Simulation summary

With DFT-r2SCAN, we obtain for CuPbAsS3 (space group Pmn21) (remark: of the electrons alone, at long wavelengths) an index of refraction of 2.90 and a birefringence of 0.0901. Calculations on Ba2InSbSe5 (space group Cmc21) with rVV10 yield a length of lattice vector a of 4.372 Å, a length of lattice vector b of 19.319 Å and a c lattice constant of 13.264 Å. Experimentally, Ba2InSbSe5 (Cmc21) has a = 4.305, b = 18.968, c = 13.034 Å (153 K, X-ray diffraction, on the paper's own axes). Calculations on α-AlCe3 with B3LYP yield a V/N of 31.6 Å3/atom. As measured, AlCe3 (P63/mmc) has a volume of 29.27 Å³/atom (diffraction). Calculations on In3Tm (space group Pm-3m) with r2SCANh yield a length of lattice vector a of 4.569 Å. In experiments on In3Tm (Pm-3m), a = 4.549 Å (diffraction). With revPBE, we obtain for rock-salt YN (space group Fm-3m) a length of lattice vector a of 4.931 Å. As measured, it has a = 4.877 Å (NaCl type, 296 K). With PBE, Reuss's bound, as under hydrostatic pressure, we obtain for tetragonal Pb2CsBr5 a bulk modulus K of 10 GPa. In experiments on it, the bulk modulus is 11.5 GPa (tetragonal layered, high-pressure diffraction). Calculations on α-trimagnesium diantimonide (structure relaxed with r2SCAN+rVV10) with QSGW with the vertex yield a calculated band gap of 0.96 eV. Experiment gives it a band gap of 0.82 eV (α, 298 K). With DFT (LDA), we obtain for Re2C (space group P63/mmc) a length of lattice vector a of 2.820 Å and a c lattice constant of 9.779 Å. When it is measured, a = 2.842, c = 9.858 Å (powder XRD). Calculations on corundum-type vanadium trioxide (space group R-3c) with r2SCAN+U yield a V/N of 10.1 Å3/atom. Measurements on it find a volume of 9.88 Å³/atom (diffraction). With rev-vdW-DF2, we obtain for GdCd4O10B3 (space group Cm) a length of lattice vector a of 7.953 Å, a length of lattice vector b of 15.764 Å, a c lattice constant of 3.537 Å and an angle between the a and c axes of 99.91 deg. With DFT-r2SCAN, we obtain for alpha-BIBO a length of lattice vector a of 7.090 Å, a length of lattice vector b of 5.077 Å, a c lattice constant of 6.545 Å and an angle between the a and c axes of 105.25 deg. When it is measured, a = 7.12, b = 4.995, c = 6.508 Å (four-circle X-ray diffraction, on the paper's own axes). With vdW-DF2, we obtain for stannic fluoride (space group I4/mmm) a formation enthalpy of -2.49 eV/atom. As measured, it has a formation enthalpy of -1188 kJ/mol (298.15 K).